Formula, Space group, Theory, Remark, Formation energy [eV per atom], measured
ordered Sb2SeS0.5Te1.5, C2/m, SevenNet-l3i5 (machine-learned potential), -, -0.18, -
KTiZrSnO6, Cm, PBEsol, -, -2.39, -
Cs3KAg4O4, Imm2, LDA, -, -0.88, -
MnP-type PdGe, Pnma, PBE, doubtful: it includes the strain energy of another functional's geometry, -0.44, -
dihafnium silicide (Hf2Si), I4/mcm, LDA, -, -0.79, formation enthalpy = -190 kJ/mol (298 K)
CuSe, P4/nmm, SevenNet-l3i5 (machine-learned potential), doubtful: it includes the strain energy of another functional's geometry, -0.06, "CuSe (P63/mmc): formation enthalpy = -39.5 kJ/mol, or -0.205 eV/atom (298 K)"
Sc3Ga5BAl3N12, P31m, r²SCAN+D3(BJ)-ATM, -, -1.14, -
ordered In0.5Ga0.5As0.75Sb0.25, Pmm2, PET-MAD-S 1.6 (machine-learned potential), -, -0.33, -
1T-titanium diselenide, -, PET-MAD-S 1.6 (machine-learned potential), doubtful: it includes the strain energy of another functional's geometry, -1.29, -
FeB-type YNi, Pnma, PBE, doubtful: it includes the strain energy of another functional's geometry, -0.44, -
KSbSe2, P2/c, PBE, -, -0.71, -
BiGaO3, C2/m, PBEsol, doubtful: it includes the strain energy of another functional's geometry, -1.47, -
TlBiCl4, Cmmm, PET-MAD-S 1.6 (machine-learned potential), -, -1.16, -
GaAlO3, R32, LDA, -, -2.78, -
ordered Si3.5GeSn1.5C, Cm, PET-MAD-S 1.6 (machine-learned potential), -, 0.33, -
AuCu3, P-6m2, MACE-MPA-0 (machine-learned potential), -, 0.07, "AuCu3 (Pm-3m): formation enthalpy = -29 kJ/mol, or -0.074 eV/atom (320 K)"
Ta2O5, C2/m, PBE, doubtful: it includes the strain energy of another functional's geometry, -2.77, "Ta2O5 (β): formation enthalpy = -489 kcal/mol, or -3.029 eV/atom (powder, 298.15 K, combustion bomb calorimetry)"
NbSe4, P4/mcc, PET-MAD-S 1.6 (machine-learned potential), -, -0.61, -
Li4Ag4S3O, Imm2, PBEsol, doubtful: it includes the strain energy of another functional's geometry, -0.70, -
ordered In0.5Ga0.5S0.25Se0.75, P3m1, PBE+D2, doubtful: it includes the strain energy of another functional's geometry, -0.44, -
Hf3Ru3BiP2, P-6, PET-OMat-S (machine-learned potential), -, -0.68, -
BaSrHfSnO6, I-4, LAK, doubtful: it includes the strain energy of another functional's geometry, -3.14, -
ordered In0.2Ga0.8Sb, R3m, PBEsol, -, -0.10, -
HfTiSi4, P2/c, PBE, doubtful: it includes the strain energy of another functional's geometry, -0.51, -